Simulation summary

Pd₇CuP₂ (I4/mmm) was studied in DFT-PBEsol, where its volume equals 14.4 Å³/atom.
Within DFT-r2SCAN, Ca₃PbH₂ (Cmcm) is found to have a volume of 22.3 Å³/atom. Measurements on it find a volume of 22.45 Å³/atom (296 K, diffraction).
Within rev-vdW-DF2, La2H4BrCl (P2/m) is found to have a volume of 17.9 Å³/atom.
CaMg₄Ag₂ (P4₂/mnm) was studied in DFT-PBEsol, where its volume equals 22.4 Å³/atom.